Calculated properties

Calculations on tricalcium tungstate in No. 148 with r²SCAN yield a B0 of 119 GPa.

Calculations on CuNi2O3 in Cmcm with r²SCAN yield a net magnetic moment μ of 0.00 μ_B/atom.

With PBE+U, we obtain for SrCrF4 in I4/mcm (remark: without LO-TO splitting) a top zone-centre optical mode of 448 cm-1.

With PBE, we obtain for Cs5 I9 Tl4 in No. 139 a volume per atom of 84.0 Å^3/atom.

Calculations on Fe1 O3 Zn1 in No. 146 with r²SCAN+U yield a ΔHf of -1.43 eV atom⁻¹.

Calculations on ScIrSn in P-62m with PBE yield a net magnetic moment μ of 0.00 μ_B/atom.

Calculations on N3 Tc1 Th2 in No. 71 with r²SCAN yield a ΔHf of -1.47 eV atom⁻¹.

With r²SCAN+rVV10 with independent particles and G0W0's gap, we obtain for spinel cadmium indium selenide (gap: G0W0, wavelength: 589, thickness: 500) a spread in the absorption edge across light polarizations of 0.00 eV, a linear absorption coefficient at a wavelength of 589 nm of 5.08 per μm, a photovoltaic efficiency limit for an absorber thickness of 500 nm of 22.0 % and an independent-particle electronic dielectric constant of 7.60.

With r²SCAN, we obtain for CsKHg2F6 in P4/mmm a volume per atom of 18.8 Å^3/atom.

Calculations on As1 Au1 Sr2 in No. 225 with r²SCAN yield a crystallographic density Dx of 6.74 g/cm^3, a decomposition energy ΔEd (compound minus competing phases) of 41 meV per atom and a cohesive energy per atom of 3.58 eV atom⁻¹.

With r²SCAN+rVV10, we obtain for Cr2 Pb1 S4 in No. 10 a calculated min. direct gap of 0.64 eV.

Calculations on Co3 Mn1 Sb1 Sn1 Ti1 in No. 160 with r²SCAN yield a crystallographic density Dx of 8.31 g/cm^3, a cohesive energy per atom of 4.24 eV atom⁻¹ and an electronic DOS g(EF) of 0.239 per eV per atom.

Calculations on CoPtO4 in Pmn21 with r²SCAN (remark: the magnetic order is undecided) yield a net magnetic moment μ of 0.17 μ_B/atom.

Calculations on Na2 O12 P4 Sn1 in No. 85 with DD-r²SCANH with spin-orbit coupling yield an energy by which the lowest direct gap exceeds the band gap with the DD-r2SCANH functional of 0.03 eV.

Calculations on B4 Lu1 V1 in No. 191 with the learned potential PET-OMATPES yield a MLIP energy of the lowest competing structure found relative to the crystal (both relaxed with the same MLIP) of 60 meV per atom.

Calculations on AlO(OH)·H2O in No. 7 with r²SCAN+rVV10 yield a ΔHf of -1.87 eV atom⁻¹. Measurements on Al(OH)3 (phase not stated) find a formation enthalpy of -1276 kJ/mol (298 K).

With HSE06, we obtain for Lu2 O6 Zn1 Zr1 in No. 14 a ΔHf of -3.14 eV atom⁻¹.

Calculations on C13 N2 Rb4 in No. 10 (element: C) with PET-MAD, harmonic (on a structure that the potential relaxed and DFT didn't) yield a lowest zone-center optical phonon frequency (MLIP, imaginary shown as negative) of 28 cm-1, a ML-potential frequency of the top Gamma-point phonon excluding the LO shift of 1977 cm-1, a lowest vibrational wavenumber among modes that double the unit cell (machine-learned force field, negative when imaginary) of -20 cm-1, a frequency of the most unstable phonon mode with a machine-learned interatomic potential (negative, or 0 if all modes are stable) of -20 cm-1 and a maximum phonon frequency (machine-learning potential) of 2003 cm-1.

With PBE, we obtain for Al3 Mo1 Ti4 in No. 229 a volume per atom of 16.1 Å^3/atom.

With r²SCAN+U, we obtain for MnO(OH)2 in Cc a crystallographic density Dx of 4.00 g/cm^3 and a decomposition energy ΔEd (compound minus competing phases) of 78 meV per atom. When MnO(OH)2 (amorphous) is measured, the density is 2.58 g/cm³.

With r²SCAN, we obtain for Li2 O2 Zn1 in No. 115 a net magnetic moment μ of 0.00 μ_B/atom.

With rev-vdW-DF2, we obtain for F2 Li1 N1 Zr1 in No. 160 a volume per atom of 13.5 Å^3/atom.

With r²SCAN, we obtain for Fe2 P3 Ti3 V1 in No. 38 a site magnetic moment (max.) of 1.91 μ_B, a μ0M of 0.00 T, a magnitude of the spin polarization at the Fermi level of 0.0 % and an energy advantage of parallel spin alignment over the best alternative arrangement of -52.9 meV per magnetic atom.

With r²SCAN, we obtain for Li2 Mn1 N2 in No. 72 a volume per atom of 10.0 Å^3/atom.

With PBE, we obtain for Ag2 La1 in No. 74 an elastic shear modulus of 15.1 GPa and an E of 42 GPa.

With r²SCAN, we obtain for Cs7KPdP in Pm a crystallographic density Dx of 2.11 g/cm^3, a cohesive energy per atom of 1.47 eV atom⁻¹ and an electronic DOS g(EF) of 0.886 per eV per atom.

Calculations on Al1 Na1 S2 in No. 122 with G0W0 with the Bethe-Salpeter equation (from r²SCAN) yield a calculated optical band gap (G0W0-BSE) of 5.44 eV, an energy of the lowest-lying direct excitonic state at the G₀W₀+BSE level of 5.44 eV and a calculated electron–hole binding energy counted in the optical gap E_opt of 0.30 eV.

With r²SCAN, we obtain for B2 YTl a volume per atom of 27.0 Å^3/atom. Experimentally, it has a volume of 26.39 Å³/atom (diffraction).

With r²SCAN, we obtain for Ca2 In3 in No. 127 a ΔHf of -0.49 eV atom⁻¹.

Calculations on lutetium bromide in No. 194 with HSE06+D3 yield a volume per atom of 35.2 Å^3/atom.

Calculations on Na1 Rb3 Te1 in No. 221 with PBE yield a calculated min. direct gap of 0.46 eV.

With r²SCAN+rVV10, we obtain for Ca1 Cr1 Sb1 in No. 129 a ΔHf of -0.69 eV atom⁻¹.